DFT results

According to MACE-MPA-0 (machine-learned potential), HfZr$_{2}$NbO$_{8}$ in I$\bar{4}$ (-1% [001] uniaxial strain) has an atomic volume of 11 Å³/atom.
According to PBE, ordered Sn$_{0.625}$Ge$_{0.375}$ in P$\bar{4}$3m has an atomic volume of 32 Å³/atom.
According to PBE, HfSi2O6 in C2 has an atomic volume of 16 Å³/atom.
According to PBE, Cd$_{2}$Be$_{3}$S$_{4}$Te in R3m has an atomic volume of 20 Å³/atom.
At the revPBE+D3(BJ) level, trigonal Se in P3$_{2}$21 shows an atomic volume of 23 Å³/atom. Measurements on it find a volume of 26.10 Å³/atom (diffraction).
According to MACE-MPA-0 (machine-learned potential), LuTiSi in P4/nmm has an atomic volume of 19 Å³/atom.
At the PET-MAD-S 1.6 (machine-learned potential) level, Ag$_{3}$Bi$_{2}$PSe$_{6}$ in P$\bar{3}$m1 shows an atomic volume of 23 Å³/atom.
According to Stillinger-Weber (force field), HgZnSe2 in P3m1 (+0.5% biaxial strain in the (0001) plane) has an atomic volume of 25 Å³/atom.
At the PBE level, SrZnF$_{4}$ in P4/mmm shows an atomic volume of 14 Å³/atom. Experimentally, SrZnF4 (I41/a) has a volume of 14.42 Å³/atom (diffraction).
According to r2SCAN+rVV10, WMo$_{6}$ in Fmmm has an atomic volume of 16 Å³/atom.
At the SevenNet-l3i5 (machine-learned potential) level, 4H-Cu shows an atomic volume of 12 Å³/atom. When Cu (Fm-3m) is measured, the volume is 11.50 Å³/atom (diffraction).
According to GFN1-xTB (tight binding), ordered Si$_{0.5}$Ge$_{0.5}$ in R$\bar{3}$m (-1% equibiaxial strain in (0001)) has an atomic volume of 23 Å³/atom.
At the PBE level, ordered Hf$_{0.5}$Zr$_{0.5}$Se$_{2}$ in I4$_{1}$/a shows an atomic volume of 24 Å³/atom.
According to LDA, AlB$_{5}$P$_{6}$ in Amm2 has an atomic volume of 16 Å³/atom.
At the PBE+D3(BJ) level, ScSb$_{3}$SeTe$_{5}$ in Cm shows an atomic volume of 29 Å³/atom.
At the PBE level, Tb$_{2}$PrNi$_{3}$ in Pnma shows an atomic volume of 21 Å³/atom.